Computed values

Formula & Symmetry & Method & Result & experiment \\
\hline
tetragonal BaAg$_2$GeS$_4$ & I$\bar{4}$2m, tetragonal & r²SCAN, static, by perturbation theory & static Kurtz–Perry effective NLO coefficient d$_{KP}$ 6.48 pm/V; static SHG d$_{max}$ (parallel polarizations) 8.86 pm/V & - \\
tetragonal CsRhGe & P4/nmm, tetragonal & DFT-r2SCAN & intrinsic resistivity at 300 K 70 micro-ohm cm & - \\
cubic NaPdAg$_6$ & Fm$\bar{3}$m, cubic & DFT-PBE & volume 18 Å³ per atom & - \\
tetragonal TmOBr & P4/nmm, tetragonal & vdW-DF-cx & formation enthalpy -3.1 eV per atom & - \\
cubic YSn$_3$As$_4$ & Pm$\bar{3}$m, cubic & DFT-r2SCAN & total magnetic moment per atom 0.0 μB per atom & - \\
monoclinic TlAg$_4$Te$_4$ & C2/m, monoclinic & r²SCAN+rVV10, from the optical spectrum & ω$_p$,intra 4.23 eV & - \\
hexagonal AlTi$_4$N$_3$ & P6$_3$/mmc, hexagonal & DFT-r2SCAN & calculated bandgap energy 0.0 eV & band gap 0 eV (a metal, no gap) \\
TlPaO4 & R-3m & DFT-r2SCAN & crystal density 10.39 g/cm^3; signed distance to the hull of all other phases (positive above) 23 meV per atom; cohesive energy per atom 5.85 eV per atom & - \\
Ta3CAs2 & P63/mmc & DFT-r2SCAN & intrinsic resistivity at 300 K 23 micro-ohm cm & - \\
hexagonal GaAlSiO$_4$ & P6$_3$, hexagonal & r²SCAN+rVV10 & crystal density 3.16 g/cm^3; cohesive energy per atom 5.87 eV per atom & - \\
orthorhombic CrSbS$_3$ & Pnma, orthorhombic & DFT-r2SCAN & electron DOS mass 1.41 m_e; electron effective mass in the lightest direction 0.71 m_e; heaviest principal electron mass 2.93 m_e; CB to CB+1 separation ΔE at the CBM k-point 0.00 eV; hole density-of-states effective mass 0.60 m_e; effective hole mass m$_h$* along the direction of smallest mass 0.62 m_e & - \\
orthorhombic CrAsS & Pmn2$_1$, orthorhombic & r²SCAN+rVV10 & maximum local magnetic moment 2.78 μ_B; μ_0M_s 0.66 T; energetic preference for ferromagnetism over the lowest-lying alternative ordering 6 meV per magnetic atom & - \\
orthorhombic CaMgTe$_2$ & Pmc2$_1$, orthorhombic & r²SCAN+rVV10 & formation enthalpy -1.3 eV per atom & - \\
AcBiSe & I4/mmm & DFT-r2SCAN & formation enthalpy -1.7 eV per atom & - \\
tetragonal LaTlPb$_2$ & P4/mmm, tetragonal & anisotropic Eliashberg theory in r²SCAN & T$_c$ (anisotropic Eliashberg, r2SCAN) 0.1 K & - \\
tetragonal In$_2$SbTe & P4/mmm, tetragonal & r²SCAN+rVV10, from the optical spectrum & ω$_p$,intra 6.02 eV & - \\
orthorhombic Li$_2$AuP & Cmcm, orthorhombic & r²SCAN+rVV10 & total magnetic moment per atom 0.0 μB per atom & - \\
tetragonal LiYH$_2$O & P4/mbm, tetragonal & DFT-r2SCAN & volume 9 Å³ per atom & - \\
rhombohedral LiScTe$_2$ & R$\bar{3}$m, rhombohedral & DFT-HSE06 & calculated bandgap energy 1.2 eV & - \\
monoclinic Ta$_2$PdS$_6$ & C2/m, monoclinic & optB86b-vdW & total magnetic moment per atom 0.0 μB per atom & - \\
tetragonal Na$_3$PS$_4$ & P$\bar{4}$2$_1$c, tetragonal & DFT-HSE06 & calculated bandgap energy 3.4 eV & band gap 4.05 eV (powder, UV-vis diffuse reflectance) \\
monoclinic SbBO$_3$ & Pc, monoclinic & rev-vdW-DF2 & calculated bandgap energy 3.4 eV & - \\
orthorhombic Cs$_2$Zn(N$_3$)$_4$ & Pca2$_1$, orthorhombic & HSE06, on the structure from r²SCAN & high-frequency dielectric constant (HSE06) 2.60 & - \\
Al2CF2 & P3m1 & r²SCAN+D4 & volume 11 Å³ per atom & - \\
monoclinic CsInS$_2$ & C2/c, monoclinic & r²SCAN+rVV10 & crystal density 3.87 g/cm^3; signed distance to the hull of all other phases (positive above) 73 meV per atom; cohesive energy per atom 3.53 eV per atom & - \\
SrPdSb & P-6m2 & r²SCAN+rVV10 & total magnetic moment per atom 0.0 μB per atom & - \\
CuBe2BS4 & I-42m & DFT-r2SCAN & formation enthalpy -0.8 eV per atom & - \\
monoclinic LiTiN$_3$ & C2/m, monoclinic & DFT-r2SCAN & volume 10 Å³ per atom & - \\
orthorhombic BaNb$_6$O$_{16}$ & Amm2, orthorhombic & DFT-HSE06 & calculated bandgap energy 3.0 eV & - \\
rhombohedral KCoO$_2$ & R$\bar{3}$m, rhombohedral & r²SCAN+U & formation enthalpy -1.4 eV per atom & - \\
monoclinic ScTaS$_4$ & P2/m, monoclinic & r²SCAN+rVV10 & volume 21 Å³ per atom & - \\
β-InSe & - & r²SCAN+rVV10 & m$_e$* 0.13 m_e & InSe (phase not stated): electron mass 0.143 m_e \\